First-principles data

When BrNNaTi (No. 160) ((0001) biaxial strain, ε∥ = +3%, ε⊥ = 0) is calculated with AM05, the mean Fermi velocity is 1.384 10⁵ m/s, the largest spin moment on one atom is 0.885 μB, the energy relative to the unstrained cell is 19.13 meV/atom and the mean in-plane stress, positive in tension is 6.041 GPa. We ran PBEsol on L11 CuNi (at a pressure of 3 GPa) and found that its mean Fermi velocity is 3.559 10⁵ m/s and its largest spin moment on one atom is 0.089 μB. When CoFeNiPt (No. 47) (-1% [010] uniaxial strain) is calculated with PBEsol (remark: doubtful), the mean Fermi velocity is 3.393 10⁵ m/s. When AlBNSb (No. 160) (at a pressure of 4 GPa) is calculated with LAK (remark: doubtful), the mean Fermi velocity is 11.67 10⁵ m/s. When selenium (No. 55) is calculated with PBE+D3(BJ) (remark: doubtful), the mean Fermi velocity is 11.53 10⁵ m/s. When Co2RuSi (No. 225) (same cell size and shape as Co2MnSi) is calculated with LDA (remark: doubtful), the mean Fermi velocity is 1.655 10⁵ m/s and the spin polarisation near the Fermi level is -58.24 %. We ran PBE on InNbS2 (No. 187) (remark: doubtful) and found that its mean Fermi velocity is 4.602 10⁵ m/s. When silicon (No. 221) is calculated with MS2 (remark: doubtful), the mean Fermi velocity is 13.13 10⁵ m/s. We ran PBEsol on TlGaBi2 (P3m1) (remark: doubtful) and found that its mean Fermi velocity is 3.267 10⁵ m/s. We ran PBEsol on manganese telluride (No. 194) and found that its mean Fermi velocity is 3.235 10⁵ m/s and its largest spin moment on one atom is 3.573 μB. Experimentally, it has an ordered moment of 4.62 μB (for Mn, at 2 K, by neutron diffraction, on a single crystal). When 4H hexagonal silver is calculated with PBEsol (remark: doubtful), the mean Fermi velocity is 12.97 10⁵ m/s. We ran PBE on HfN (P-6m2) (remark: doubtful) and found that its mean Fermi velocity is 3.136 10⁵ m/s. When Sn2Sr (No. 191) is calculated with SCAN (remark: doubtful), the mean Fermi velocity is 7.314 10⁵ m/s. We ran PBEsol on AlCoMoTi (No. 216) (same cell size and shape as TiWMoAl) (remark: doubtful) and found that its mean Fermi velocity is 2.421 10⁵ m/s. When B2 AgGd (Pm-3m) is calculated with PBE, the mean Fermi velocity is 4.463 10⁵ m/s and the largest spin moment on one atom is 7.477 μB. We ran LDA (VWN) on B2 MgPd (remark: doubtful) and found that its mean Fermi velocity is 6.260 10⁵ m/s.